First-principles data

PbSiO4 (Cmmm); DFT (PBEsol) (remark: doubtful: the gap is so narrow that the bands may be crossed or inverted); calculated minimum direct energy gap 0.049 eV
BaMgBiF (P4/nmm); r2SCAN+D3(BJ); E_form -2.1 eV per atom
SnKAs (R3m); DFT-LDA; calculated band gap 0.6 eV; vs expt.: SnKAs (P63mc): band gap 0.65 eV (powder, diffuse reflectance)
NiSc (Pm3̄m); DFT (r2SCAN); mean density of states in a window of roughly ±0.2 eV centred on EF 0.653 states/eV per atom; mean Fermi speed 6.065 10⁵ m/s
ordered Ga₂.₅Al₀.₅NAs₂ (P3m1); hybrid DFT (HSE06) (remark: doubtful: it includes the strain energy of another functional's geometry); E_form -0.2 eV per atom
AlGaLiSc (Pmmm); hybrid DFT (HSE06); transverse acoustic velocity vT in polycrystalline form 3.744 km s⁻¹; elastic Debye temperature θD 476.3 K
cassiterite (SnO₂), under biaxial strain of +1% in the (100) plane; DFT-LDA; V/N 12 Å^3/atom; vs expt.: unstrained SnO2 (P42/mnm): volume 11.92 Å³/atom (diffraction)
CoGe₂ (Cmce), under biaxial strain of +0.75% in the (001) plane; DFT (PBEsol); mean density of states in a window of roughly ±0.4 eV centred on EF 0.456 states/eV per atom; strain energy 1.324 meV per atom; mean biaxial stress (tension positive) 2.021 GPa
SnCoCa (P4/nmm); hybrid DFT (HSE06); calculated band gap 0.0 eV
In4Ga2N3As3 (P3m1); PET-OMAD-S (machine-learned potential); bulk modulus B0 80 GPa
Ba₄SeSH₄ (Cmmm); DFT-LDA; calculated band gap 2.0 eV
ordered ErP₀.₂₅Sb₀.₇₅ (Cmmm); hybrid DFT (HSE06); magnetic moment 1.5 μ_B/atom
CdRbCs₂F₆ (C2/m); DFT-LDA; mean density of states in a window of roughly ±0.2 eV centred on EF 0.863 states/eV per atom
NiIr₂ (Immm); PET-OMAD-S (machine-learned potential); G_Hill 168.5 GPa; E_VRH 433.5 GPa; VRH Poisson's ratio 0.287; speed of sound (longitudinal, polycrystalline) 5.446 km s⁻¹; transverse acoustic velocity vT in polycrystalline form 2.978 km s⁻¹; elastic Debye temperature θD 421.4 K
L10 PtNi (P4/mmm); PET-OMat-S (machine-learned potential) (remark: without LO-TO splitting); top zone-centre optical mode 235 cm⁻¹
Sn₃NO₄F₃ (R3); DFT-LDA (remark: doubtful: it includes the strain energy of another functional's geometry); E_form -1.6 eV per atom
Sr₂Se₃ (I4₁md), under 2 GPa pressure; PET-OMat-S (machine-learned potential); V/N 27 Å^3/atom
ordered In₀.₂₅Al₀.₇₅Sb₀.₅P₀.₅ (P3m1), +1.5% strain applied along the [11̄00] axis; PET-MAD-S 1.6 (machine-learned potential) (remark: without LO-TO splitting); top zone-centre optical mode 425 cm⁻¹
TlHBr (Immm); PET-OMat-S (machine-learned potential); E_form -0.7 eV per atom
NbScO₄ (Cmc2₁), under biaxial strain of +1.6% in the (001) plane; PET-MAD-S 1.6 (machine-learned potential); V/N 13 Å^3/atom
SrO₂ (I4/mmm); DFT (PBEsol); V/N 14 Å^3/atom; vs expt.: volume 13.76 Å³/atom (diffraction)
Hf3N (P6322); DFT (PBEsol); V/N 17 Å^3/atom
B₃As₂Sb (Imm2), +1.5% strain applied along the [010] axis; DD-r2SCANH; calculated minimum direct energy gap 1.931 eV
RbO (Immm); MACE-MPA-0 (machine-learned potential); V/N 23 Å^3/atom
BeZn3SeTe2S (Pmm2); r2SCAN+D3(BJ); static dielectric constant ε0 9
LaLuC₂ (R3̄m), lattice fixed to that of LuLaO₂; MS0 (remark: doubtful); mean Fermi speed 2.633 10⁵ m/s
Si₃C (Imm2); mBEEF; calculated band gap 0.0 eV
RuTaK₂O₆ (Fm3̄m); DFT (PBEsol) (remark: not the ground state); mean density of states in a window of roughly ±0.2 eV centred on EF 0.445 states/eV per atom; spin polarization P close to the Fermi level 22.29 %; largest local magnetic moment (spin contribution) 0.829 μ_B
SrS₂O₆ (R3); rVV10 (remark: doubtful); directionally averaged hole effective mass (harmonic mean) 1.877 m0
rhombohedral AlBiO₃; hybrid DFT (HSE06); calculated minimum direct energy gap 4.106 eV
AlMn₂AgO₄ (I4̄2m); hybrid DFT (HSE06) (remark: not the ground state); magnetic moment 1.2 μ_B/atom
Ba4Ge2SeS7 (P1), on the lattice of Ba4Si2SeS7; DFT (r2SCAN); min. optical phonon freq. at Γ (imag. as negative) 49.02 cm⁻¹; average high-frequency dielectric constant 4.801; long-wavelength index of refraction (isotropic average) 2.191